Calculated properties

Calculations on the (103) surface of Zr3Ru (P4/mmm) with r²SCAN yield an electron work function of 3.8 eV.

Calculations on Zn<sub>2</sub>SrO<sub>3</sub> (Pmn2<sub>1</sub>) with r²SCAN yield a theoretical density of 5.34 g/cc, an energy relative to competing phases of 76 meV atom⁻¹ and an E<sub>coh</sub> of 4.21 eV/atom.

Calculations on Y<sub>2</sub>TeI<sub>2</sub> (R-3m) with G0W0@r2SCAN yield a G0W0 electron lifetime at 2 eV of 3.1 fs, a G₀W₀ IMFP for 2 eV electrons of 1.0 nm and a G₀W₀ IMFP for 5 eV electrons of 0.5 nm.

With TASK, we obtain for Ga<sub>2</sub>AgNaO<sub>4</sub> (I-4) a calculated band gap of 2.3 eV.

Calculations on LiSbF6 (R-3) with optB86b-vdW yield a net magnetic moment μ of 0.0 μB/atom.

Calculations on Ti<sub>4</sub>GaS<sub>8</sub> (F-43m) with r²SCAN yield a volume of 19 Å³ per atom.

With r2SCAN+rVV10, we obtain for SnZrSe<sub>4</sub> (P-3m1) (temperature: 300) a maximum directional lattice thermal conductivity at room temperature from the Boltzmann transport equation with r2SCAN of 9.92 W/(m K), a r2SCAN-BTE orientationally averaged lattice thermal conductivity at room temperature in the isotopically pure limit of 7.18 W/(m K), a four-phonon contribution to the total scattering rate of heat-carrying phonons at room temperature (BTE, r2SCAN) of 5.5 %, a phonon MFP at 50% of cumulative κ<sub>L</sub> at room temperature from the Boltzmann transport equation with r2SCAN of 40.0 nm, a r2SCAN phonon thermal conductivity in the a direction at room temperature from Boltzmann transport theory of 9.92 W/(m K) and a lattice thermal conductivity along the b axis at room temperature (BTE, r2SCAN) of 9.92 W/(m K).

With r2SCAN with the gap of HSE06, with independent particles, we obtain for SnLiCl<sub>3</sub> (R3c) a largest principal refractive index at 450 nm of 2.00.

Calculations on As2Se3 (Pnma) with r2SCAN's bands fitted to HSE06's (with spin-orbit coupling) yield a HSE06+SOC band gap of the bands used of 1.15 eV.

Calculations on BeZnTe<sub>2</sub> (I-42d) with HSE yield a calculated band gap of 2.8 eV.

With r²SCAN, we obtain for MgB2C2 (Pnnm) a shear elastic modulus of 127 GPa and a Young's modulus of elasticity of 296 GPa.

With HSE, we obtain for SrGa2O(BO3)2 (R-3c) a calculated band gap of 5.8 eV.

With r²SCAN, we obtain for Cs2TlRuF6 (Fm-3m) (remark: the magnetic order is undecided) a maximum atomic magnetic moment μ<sub>max</sub> of 0.64 μ_B, a net magnetization of 0.06 T and a lowest energy among non-FM spin configurations, referenced to FM of 0.0 meV per magnetic atom.

Calculations on Ag<sub>3</sub>Ca<sub>3</sub>SiP<sub>2</sub> (P-62m) with r²SCAN yield a net magnetic moment μ of 0.0 μB/atom.

In the lab, InTaO4 (P2/c) shows a volume of 11.98 Å³/atom (diffraction). With r2SCAN+rVV10, we obtain for wolframite InTaO4 (P2/c) a volume of 12 Å³ per atom.

In experiments on Ag0.5In0.5ZnS2 (alloy), the optical gap is 1.95 eV (solid solution of ZnS and AgInS2). With HSE, we obtain for InZn<sub>2</sub>AgS<sub>4</sub> (I-4) a calculated E<sub>g</sub>^dir of 2.10 eV, a calculated band gap with SOC of 2.09 eV, a theoretical density of 4.51 g/cc and an energy relative to competing phases of 13 meV atom⁻¹.